Formula & Symmetry & Theory & Heat of formation [eV atom⁻¹] & experiment \\
\hline
NbMo$_{3}$N & P4/nmm & r²SCAN & -0.5 & - \\
Na$_{2}$Zn$_{3}$Ge$_{3}$P$_{4}$S$_{4}$ & P$\bar{4}$ & HSE & -0.6 & - \\
triclinic InGaAl₅Sb₅As₂ & No. 1 & r²SCAN & -0.3 & - \\
La$_{2}$AuGe$_{3}$ & P$\bar{6}$m2 & r²SCAN & -0.9 & - \\
NaMgPdAgSb2 & R3m & r2SCAN+rVV10 & -0.4 & - \\
Ni3Ti-type ZrPd$_{3}$ & - & r2SCAN+rVV10 & -0.9 & formation enthalpy = -337.6 kJ/mol (powder, direct synthesis calorimetry) \\
AcTe$_{2}$S & Cmcm & r2SCAN+rVV10 & -1.5 & - \\
GeSbSe & Cmm2 & r2SCAN+rVV10 & -0.1 & - \\
Rb$_{4}$HgGa$_{12}$Sb$_{6}$P$_{4}$ & I$\bar{4}$3m & r²SCAN & -0.4 & - \\
In$_{2}$Ga$_{2}$Te$_{3}$ & R$\bar{3}$m & rev-vdW-DF2 & -0.2 & - \\
MgAu$_{2}$O$_{4}$ & I4$_{1}$/a & r2SCANh & -0.9 & - \\
Li$_{2}$TlAl & F$\bar{4}$3m & r²SCAN & -0.2 & - \\
KCuO$_{2}$ (potassium cuprate(III)) & P4/mbm & r2SCAN+U & -1.1 & - \\
Al$_{2}$SiSe & I$\bar{4}$2d & r²SCAN & -0.4 & - \\
Sc$_{3}$ZrN$_{4}$ & Pm$\bar{3}$m & r²SCAN & -2.1 & - \\
Ca$_{4}$SbBr$_{5}$ & Cmmm & r2SCAN+rVV10 & -2.0 & - \\
Cu$_{3}$HfTa$_{3}$O$_{11}$ & C2/c & r²SCAN & -2.5 & - \\
CoBO$_{3}$ & R$\bar{3}$c & r²SCAN & -1.9 & - \\
K2B2S5 & Pbcn & HSE & -0.9 & - \\
TlIn$_{4}$S$_{5}$Br & Pmn2$_{1}$ & r2SCAN+rVV10 & -0.8 & - \\
Ga$_{5}$As$_{5}$H$_{5}$I$_{2}$BrCl$_{2}$ & Pmn2$_{1}$ & HSE06+D3 & -0.4 & - \\
Ho$_{4}$Sb$_{3}$ & I$\bar{4}$3d & r2SCAN+rVV10 & -1.2 & - \\
Mg$_{4}$SbBr$_{5}$ & I4$_{1}$/amd & r2SCAN+rVV10 & -1.3 & - \\
NaTiO$_{2}$ & Pmmn & r²SCAN & -2.7 & - \\